compound; symmetry; case; theory; remark; result; experiment
MgSnSeTe; #156; -; r2SCAN; -; formation energy -0.6 eV atom⁻¹; -
TaScH2; #47; +1.5% equibiaxial strain in (001), other strain components zero; PBE; -; "electronic density of states near the Fermi level (within about 0.2 eV) 0.384 states/eV per atom; avg. Fermi velocity vF 3.472 10⁵ m/s"; -
BaPI; #9; -; PW91; -; lowest optical-branch frequency at the BZ center (negative for an imaginary mode) 31.89 1/cm; -
La3V4Ir4; I-43m; -; PBE; -; atomic volume 21 Å^3/atom; -
IrRhNiAl3; P4mm; -; r2SCAN; -; atomic volume 13 Å^3/atom; -
rock-salt YbS; #225; -; PBE; doubtful; "calculated density 7.548 g/cm^3; avg. NN distance rNN 2.826 angstrom; unit cell dimension a 5.651 angstrom; average distance from the S site to its 6 nearest neighbors 2.826 angstrom"; density = 7.38 g/cm³, a = 5.691 Å
MnCdSSe; #160; -; PBEsol; "not the ground state; doubtful"; "electronic density of states near the Fermi level (within about 0.2 eV) 0.156 states/eV per atom; spin polarisation of the electronic states near the Fermi level 47.41 %"; -
InN; #216; biaxial ε∥ = +1%, (111) plane; PBE; -; atomic volume 16 Å^3/atom; unstrained InN (P63mc): volume = 15.39 Å³/atom (diffraction)
CrSrSi3O9; #9; -; PBE+U; -; net magnetic moment μ 0.1 Bohr magnetons per atom; -
Sn2ZrSr3O9; #65; biaxial ε∥ = -1%, (010) plane; PBEsol; -; atomic volume 13 Å^3/atom; -
WHfN2; #187; -; PET-OMAD-S (machine-learned potential); -; "elastic constant C44 151.5 GPa; Poisson's ratio (Voigt–Reuss–Hill average) 0.303; vL (polycrystal) 5.528 km/s; vt (polycrystal) 2.940 km/s; elastic Debye temperature θD 445.1 K"; -
MgGeCS; #25; -; PET-MAD-S 1.6 (machine-learned potential); -; formation energy -0.2 eV atom⁻¹; -
Bi2FeAlO6; Amm2; -; PBE; not the ground state; net magnetic moment μ 0.4 Bohr magnetons per atom; -
Fe4YSr2O8; #65; -; PBE+U; -; atomic volume 14 Å^3/atom; -
Ti3CN2; #71; -; PBEsol; without LO-TO splitting; highest Γ-point phonon frequency 660 1/cm; -
InGa2AlSb4; Pmm2; -2.4% biaxial strain in the (001) plane, other dimensions held; LDA; -; calculated band-gap energy 0.5 eV; -
CoTaGe2Si2; #160; -; PBE; -; calculated band-gap energy 0.0 eV; -
InSeBr; Pnma; -; PBE+D3(BJ); -; calculated direct band gap 1.148 eV; -
kyawthuite (BiSbO4); C2/c; +1% biaxial strain in the (001) plane; PBEsol; -; "unit cell dimension a 12.12 angstrom; b 4.986 angstrom; c-axis lattice parameter 5.449 angstrom; calculated density 8.293 g/cm^3; avg. NN distance rNN 2.025 angstrom; min. Bi–1NN distance 2.176 angstrom"; BiSbO4 (C2/c): b = 4.878 Å (single crystal, single-crystal XRD, on the paper's own axes)
PtCoGeSi; Pm; -; PET-OMat-S (machine-learned potential); -; formation energy -0.5 eV atom⁻¹; -
GeBiSb3Te7; #156; -2.4% uniaxial deformation along [1-100]; rev-vdW-DF2; -; "strain energy per atom 3.358 meV per atom; uniaxial normal stress (compression negative) -1.346 GPa"; -
SiO2; I41/amd; -; PBE; -; calculated band-gap energy 5.6 eV; SiO2 (α-quartz, P3121): band gap = 8.9 eV
Nb2TiHfN4; #10; -1% uniaxial deformation along [001]; PET-OMat-S (machine-learned potential); -; "strain energy per atom 0.798 meV per atom; uniaxial normal stress (compression negative) -2.325 GPa"; -
YLiPCl; #160; biaxial ε∥ = +1.5%, (0001) plane; PBE+D3(BJ); -; strain along the (0001) plane normal -0.986 %; -